Computed values

HSE predicts that AgZnAlTe3 [#20] (carriers: holes) has a hole mass in HSE06, in the lightest direction of 0.45 mₑ, a hole mass in HSE06, in the heaviest direction of 0.61 mₑ, an assured density-of-states mass of the holes in HSE06 of 0.45 mₑ, a complexity factor of the holes in HSE06 of 0.8, an assured complexity factor of the holes in HSE06 of 0.8 and a least vertical distance from the holes' band to the next, near its edge, in HSE06 of 0.05 eV.

r2SCAN+rVV10 gives the (001) surface of LiAlSiTe2Se2 [C2] a surface energy of 0.54 J/m².

r2SCAN+rVV10 gives Cs2NaBiCl6 [#225] a calculated band gap of 4.18 eV. In the lab, it shows an optical gap of 3.1 eV (powder, diffuse reflectance).

the study of doping limits (r2SCAN, against HSE06's band edges) predicts that AgCu2AsS4 [#82] has a n-type doping limit below the conduction-band bottom of 0.32 eV.

HSE gives Rb3V5O14 [P31m] a calculated least direct gap of 3.57 eV.

r²SCAN predicts that Fe2Co3Si [#164] has a volume of 11.2 Å³ per atom.

r²SCAN gives interstitial helium (He(i)) in Rh2CuGa4 [#160] a change of the cell's net moment with one He atom added of 0.00 μB.

HSE predicts that ScNbO4 [#12] has a calculated least direct gap of 5.32 eV. Experiment gives ScNbO4 (monoclinic wolframite-type, P2/c) a band gap of 4.8 eV (powder, UV-vis diffuse reflectance).

r²SCAN gives Zr3V2MnGe3 [Pmmn] a volume of 17.2 Å³ per atom.

GGA-PBEsol predicts that Ti5Ge4 [#62] has a shear modulus of 89 GPa and a Young's modulus of 221 GPa.

r2SCAN+rVV10 predicts that La4Rh3 [I-43d] has a volume of 25.4 Å³ per atom. Experiment gives La4Rh3 (I-43d) a volume of 25.70 Å³/atom (diffraction).

r2SCAN+rVV10 predicts that Hf2BBi [P63/mmc] has a magnetic moment of 0.00 μB per atom.

r²SCAN gives Ti35N36 [#10] a flatness of the equilibrium shape of 1.05 and a share of the equilibrium shape on its main form of face of 36 %.

r²SCAN predicts that interstitial hydrogen (H(i)) in ZrCu2Si2 [#139] has a binding energy of one added H atom of -1.51 eV, a volume that one added H atom takes up of 3.4 Å³ and a change of the cell's net moment with one H atom added of 0.00 μB.

r2SCAN+rVV10 gives KSr4Ti2Ta6Ru16Sn8 [#107] (remark: the magnetic order is undecided) a magnetic moment of 0.00 μB per atom.

r²SCAN predicts that InPO4 [#141] has a density of 5.28 g/cm³ and a cohesive energy of 5.07 eV/atom. In experiments on InPO4 (orthorhombic, Cmcm), the density is 4.91 g/cm³ (calculated from lattice parameters).

r²SCAN gives the (10-1) surface of Cs12Ag6Bi5ICl36 [#12] a surface energy of 0.15 J/m².

r2SCAN+rVV10 predicts that Li2BeZnGa2As4 [#115] has an energy above competing phases of 41 meV/atom.

HSE06+D3 gives NH4IO4 [I41/a] a formation energy of -0.39 eV per atom. Experimentally, it has a formation enthalpy of -339 kJ/mol.

r²SCAN predicts that the (111) surface of ZrSb2 [P4/nmm] has a work function of 4.43 eV.

r²SCAN gives MgSiAs2 [#33] a density of 3.57 g/cm³, an energy above competing phases of -18 meV/atom and a cohesive energy of 3.45 eV/atom.

r²SCAN predicts that a neutral vacant aluminum site (VAl) in Fe2PdAl2B2 [#65] (Al-rich) has a formation energy of 1.84 eV.

HSE gives LuY2In3O9 [P63cm] a calculated band gap of 3.51 eV.

r²SCAN gives SiO2 [#217] a density of 1.77 g/cm³ and a cohesive energy of 6.46 eV/atom. As measured, SiO2 (hexagonal quartz-like) has a density of 2.65 g/cm³. As measured, SiO2 (phase not stated) has a cohesive energy of 1857 kJ/mol (atomisation enthalpy).

r2SCAN+rVV10, for its lowest face predicts that CsPt4Ga3 [P4/mmm] has a surface energy of 0.49 J/m² and a work function of 1.51 eV.

r²SCAN gives CsVF6 [#148] a volume of 17.0 Å³ per atom.

HSE predicts that Cd3ZnTe2Se2 [#31] has a calculated least direct gap of 1.50 eV and a calculated band gap with spin-orbit coupling of 1.32 eV.

r2SCAN+rVV10 predicts that CuHg2AlTe4 [#82] has a volume of 30.6 Å³ per atom.

r2SCAN+rVV10 predicts that BaHfSb2 [#166] has a magnetic moment of 0.00 μB per atom.

G₀W₀@r2SCAN (with r2SCAN's spin-orbit coupling added) gives As2Se2S [C2/m] a calculated least direct gap by G0W0 with spin-orbit coupling of 1.25 eV and a calculated excess of the least direct gap over the band gap by G0W0 with spin-orbit coupling of 0.14 eV.

r2SCAN+U gives Sr2GaV2O9 [#11] a formation energy of -2.62 eV per atom.

HSE gives La5LuSi12N22 [#104] a volume of 12.4 Å³ per atom.